Computed values

When a (001)-oriented cubic rubidium borohydride surface in F-43m (13.9 Å film) is calculated with PBE+D3 (remark: doubtful: it includes the strain energy of another functional's geometry), the surface energy per unit area is 0.17 J/m^2.
When a (11-20)-oriented Zn3SSeTe surface in P3m1 (8.2 Å film) is calculated with PBE, the ionization potential is 5.55 eV.
We ran PBE+D3(BJ) on a 2D sheet of WMoSe3Te in Pmn2_1 (1 layer) and found that its cleaving energy is 0.58 J/m^2.
Experimentally, Rb2TiCl6 (Fm-3m) has a formation enthalpy of -1767 kJ/mol. When vacancy-ordered double perovskite Rb2TiCl6 in Fm-3m is calculated with PET-MAD-S 1.6 (machine-learned potential), the formation energy per atom is -2.13 eV atom⁻¹.
When HfTiZr2Nb2N6 in Amm2 is calculated with PBEsol, the ρ_calc is 8.612 g/cm^3, the average nearest-neighbour interatomic distance is 2.179 angstrom, the unit-cell parameter a is 4.435 angstrom, the unit-cell parameter b is 4.434 angstrom, the length of lattice vector c is 13.31 angstrom and the average bond length from Hf to its 6 closest atoms is 2.209 angstrom.
We ran PBEsol on a (10-10)-oriented film of aluminum nitride (AlN) (about 8 Å thick, with Sc for the outermost Al) and found that its calculated energy gap is 1.74 eV.
When As_S in Ga2SeS in P6_3mc (under -1.5% of biaxial strain in the (0001) plane, 1 in 8) is calculated with PBE+D4 (remark: doubtful: the moment doesn't fit the electron count, so bands are partly filled on this k-mesh), the total magnetic moment per cell is 0.556 μB and the maximum atom-resolved spin moment is 0.132 μB.
We ran r²SCAN on a neutral Ge vacancy (site 1 of 2) in a sheet of GeAsSe (24-atom cell) and found that its ionization potential is 5.21 eV.
When InGaAlSb2As in C2 is calculated with revPBE+D3(BJ), the calculated energy gap is 0.29 eV.
When the (111) surface plane of gold (Au) (9.3 Å film) is calculated with rSCAN, the average DOS within approximately ±0.2 eV of the Fermi level is 0.286 states/eV per atom.
Measurements on Si0.5Ge0.5 (alloy, amorphous) find an optical gap of 1.45 eV (film, hydrogenated a-Si,Ge:H, about 50 at.% Ge, glow discharge, Tauc plot). We ran GFN1-xTB (tight binding) on Bi substituting for Ge (site 4 of 5) in SiGe in Cm (6.67% Bi) and found that its calculated width of the largest electronic gap close to EF is 0.247 eV and its calculated ε(lowest unoccupied) − ε(highest occupied) is 0.000 eV.
When a (11-20)-oriented Ag2GaSn surface in P-6m2 (8.1 Å film) is calculated with PBEsol, the work function is 4.11 eV.
We ran PBE+D3(BJ) on TiPI in P3m1 and found that its unit-cell parameter a is 3.642 angstrom, its length of lattice vector c is 5.973 angstrom, its ρ_calc is 4.979 g/cm^3, its average nearest-neighbour interatomic distance is 2.557 angstrom and its mean layer spacing is 5.973 angstrom.
We ran HSE06 on Sc3AlIn2N6 in P31m and found that its calculated width of the largest electronic gap close to EF is 2.711 eV and its calculated ε(lowest unoccupied) − ε(highest occupied) is 2.711 eV.
Experiment gives AlAs (F-43m) an ionisation energy of 6 eV. When the (110) surface plane of aluminum arsenide (AlAs) (4.0 Å film) is calculated with HSE06@PBE, the ionization potential is 6.11 eV.
We ran PBEsol on a (11-20)-oriented ZnSiCS surface in R3m (6.6 Å film) and found that its calculated min. direct gap is 1.371 eV.
We ran rev-vdW-DF2 on W_Se (q = 0) (site 2 of 3) in WMoSSe3 in P3m1 (24-atom cell) and found that its calculated width of the largest electronic gap close to EF is 0.214 eV and its calculated ε(lowest unoccupied) − ε(highest occupied) is 0.000 eV.
When Ni3Sn2 (Pnma) is measured, a = 7.121, b = 5.193, c = 8.145 Å (powder XRD, on the paper's own axes). We ran PBEsol on orthorhombic Ni3Sn2 and found that its unit-cell parameter a is 7.060 angstrom, its unit-cell parameter b is 5.147 angstrom, its length of lattice vector c is 8.069 angstrom, its ρ_calc is 9.367 g/cm^3, its average nearest-neighbour interatomic distance is 2.510 angstrom and its smallest interatomic separation is 2.472 angstrom.
When SnPtS2Se2 in C2/m is calculated with PET-OMat-S+D3(BJ) (machine-learned potential), the formation energy per atom is -0.42 eV atom⁻¹.
In experiments on Cu (Fm-3m), the work function is 4.7 eV (approximate value, photoelectric). When a (0001)-oriented hcp copper surface (22.7 Å film) is calculated with WC (remark: doubtful), the work function is 4.88 eV.
We ran PBE+D3 on a (10-10)-oriented KAgBr2 surface in P-3m1 (3.7 Å film) and found that its EA is 3.01 eV.
We ran r²SCAN on the (100) surface of SrCu2Sb2 in P4/nmm (9.0 Å film) and found that its average nearest-neighbour interatomic distance is 2.724 angstrom, its film thickness (nucleus to nucleus) is 7.308 angstrom and its smallest interatomic separation is 2.549 angstrom.
When AlIn3Ga4O12 in P-3m1 is calculated with MACE-MPA-0 (machine-learned potential) (remark: doubtful: the cell and its end members may not have kept one structure), the formation energy referenced to the P63/mmc phases of InGaO3 and AlGaO3 is 24.52 meV/atom.
In experiments on WSSe (P3m1), the optical gap is 1.84 eV (film, 1 layer, photoluminescence band centre). We ran rev-vdW-DF2 on WSSe in P-3m1 and found that its calculated width of the largest electronic gap close to EF is 0.802 eV and its calculated ε(lowest unoccupied) − ε(highest occupied) is 0.802 eV.